| formula | symmetry | case | method | remark | calculated band gap [eV] | expt. |
|---|---|---|---|---|---|---|
| InGaSe2 | R3m | sheet, 3 layers | HSE06@PBE | - | 1.34 | - |
| (001)-oriented B20 ruthenium monosilicide surface | - | 9.4 Å slab | GGA-PBE | - | 0.00 | bulk RuSi (P213): band gap 0.31 eV (activated resistivity) |
| SiGe3N4O2 | P1 | - | HSE06@PBE | - | 4.81 | - |
| ruthenarsenite (ruthenium monoarsenide) | - | - | GGA-PBEsol | - | 0.00 | - |
| SnSb₂Te₄ | R-3m, #166 | - | DFT-LDA | - | 0.00 | - |
| (0001)-oriented hcp zinc metal surface | P6₃/mmc, #194 | 7.0 Å slab | revPBE | - | 0.00 | bulk Zn (P63/mmc): band gap 0 eV (a metal, no gap) |
| SnPbSSe | Cm, #8 | - | PBE0 | doubtful: the step to a band edge, which was taken from another method's bands, may not hold here | 0.43 | - |
| orthorhombic germanium(II) sulfide | Pnma, #62 | 2D sheet, 2 ML | PBE0@PBE | - | 2.72 | GeS (Pnma): band gap 1.6 eV (nanostructure, 60 layers, absorption edge) |